Simulation summary

## hexagonal HgScAu2Si2 (P-6m2), under biaxial strain of +4.5% in the (0001) plane, other dimensions fixed
HSE06 results
min. optical phonon freq. at Γ (imag. as negative): 31.17 cm⁻¹

## trigonal MgZnO2 (P3m1), uniaxially strained by +3% along [0001]
rigid-ion Morse (force field) results
V/N: 12.0 Å^3/atom

## trigonal NaHf2N3 (P-3m1), (0001) in-plane biaxial strain of -0.5%
r²SCAN results
energy relative to the unstrained structure: 0.983 meV/atom
average in-plane stress (σ_xx + σ_yy)/2 (tensile > 0): -2.525 GPa

## orthorhombic Ti4ZnCoN2 (Amm2), (010) in-plane biaxial strain of +1.2%
PBEsol results
min. optical phonon freq. at Γ (imag. as negative): -35.05 cm⁻¹

## orthorhombic BaYAgSTeSe (Cmc21)
r²SCAN results
V/N: 27.9 Å^3/atom

## tetragonal Ta2TiC3 (I4/mmm)
r²SCAN+rVV10 results
calculated band gap: 0.00 eV

## cubic Zr3AlC (Pm-3m)
HSE06 results
Voigt-Reuss-Hill Poisson ratio ν_VRH: 0.243
polycrystalline P-wave velocity: 6.878 km/s
transverse acoustic velocity v_T in polycrystalline form: 4.008 km/s
θ_D^el: 502.8 K

## tetragonal LiO (P42/mnm), at 10 gigapascals
DD-RSH-CAM results
calculated band gap: 8.88 eV
measured: LiO (P63/mmc) at ambient pressure: optical gap 3.0 eV (powder, 295 K, UV/Vis diffuse reflectance)

## tetragonal TiNiPd2 (P4/mmm), at 9 gigapascals
LDA results
density of electronic states g(E) within roughly 0.2 eV on either side of the Fermi level: 0.436 states/eV per atom
average v_F: 2.303 10⁵ m/s

## tetragonal BaLaZr2O6 (P4/mmm)
HSE06 results
density of electronic states g(E) within roughly 0.2 eV on either side of the Fermi level: 0.272 states/eV per atom

## Nb3Ru4Ir (I4/mmm)
r²SCAN results
ρ: 11.92 g/cm3
⟨d_NN⟩: 2.680 Å
unit-cell edge length a: 3.954 Å
unit-cell parameter c: 15.60 Å
average distance from the Ir site to its 14 nearest neighbors: 2.928 Å

## monoclinic Cs2CaCd2Se4 (C2/m), under biaxial strain of -3% in the (010) plane, other dimensions fixed
PET-OMAD-S (machine-learned potential) results
energy relative to the unstrained structure: 10.49 meV/atom
average in-plane stress (σ_xx + σ_yy)/2 (tensile > 0): -1.962 GPa

## tetragonal BeCdSn2P4 (I-4)
r²SCAN results
unit-cell edge length a: 5.637 Å
unit-cell parameter c: 11.35 Å
ρ: 4.445 g/cm3
⟨d_NN⟩: 2.335 Å
avg. distance from Sn to its 4 NNs: 2.528 Å

## tetragonal KAg2VO4 (I-42m)
PBEsol results
remark: doubtful
⟨ε_∞⟩: 5.319
directionally averaged long-wavelength refractive index: 2.306

## monoclinic K3Ag2AuF6 (C2/m)
HSE06 results
formation energy from the elements: -1.91 eV/atom

## monoclinic Cd2P2O7 (C2/m)
PBEsol results
calculated band gap: 3.04 eV

## Bi2O2S (Pnnm), -0.5% uniaxial strain along [001]
PBEsol results
remark: doubtful: this method may have relaxed the cell to another structure than the given one; without LO-TO splitting
top zone-centre optical mode: 519 cm⁻¹

## trigonal Cu3Ir4Sn2 (P-3m1), with the lattice vectors of Cu3Ir4Ge2
r²SCAN results
remark: without LO-TO splitting
top zone-centre optical mode: 264 cm⁻¹

## CdSnSe2 (P4/mmm)
MS-PBEl results
V/N: 25.2 Å^3/atom

## Hg3ZnTe4 (Amm2), at 4 GPa
PBEsol results
remark: without LO-TO splitting
top zone-centre optical mode: 190 cm⁻¹

## monoclinic HfTiGe2O8 (Cm)
rev-vdW-DF2 results
remark: doubtful: it includes the strain energy of another functional's geometry
formation energy from the elements: -2.57 eV/atom

## Y2PdAg (P4/mmm), -1% biaxial strain in the (110) plane
r²SCAN+SOC results
V/N: 22.4 Å^3/atom

## SrMg2Sn2 (I4/mmm), -1.2% uniaxial strain along [110]
r²SCAN results
mean ε_trans: 0.372 %

## monoclinic KHS (P21/m)
LDA results
remark: doubtful: it relaxed to a cell whose proportions differ from the given one's by over 8%
calculated band gap: 3.20 eV

## Al3NAs2 (I-4m2), at 8 GPa
LAK results
calculated smallest valence-to-conduction band gap at the same k-point: 0.944 eV

## rhombohedral Ta2W3Ti2 (R-3m)
optB88-vdW results
calculated band gap: 0.00 eV

## cubic VMn3 (Pm-3m)
AM05+SOC results
density of electronic states g(E) within roughly 0.2 eV on either side of the Fermi level: 1.528 states/eV per atom

## orthorhombic TlCuHfSe3 (Cmcm)
HSE06 results
calculated smallest valence-to-conduction band gap at the same k-point: 1.176 eV

## tetragonal NbCrN (P4/nmm), +3% shear deformation between [100] and [001]
r²SCAN results
remark: without LO-TO splitting
top zone-centre optical mode: 576 cm⁻¹

## tetragonal Rb2NaLiS2 (P-4m2)
SevenNet-l3i5 (machine-learned potential) results
V/N: 26.5 Å^3/atom

## Pd2P (Fm-3m)
RPA@r²SCAN results
formation energy from the elements: -0.35 eV/atom

## orthorhombic BeCdSSe (Pmm2)
LDA (VWN) results
calculated smallest valence-to-conduction band gap at the same k-point: 1.328 eV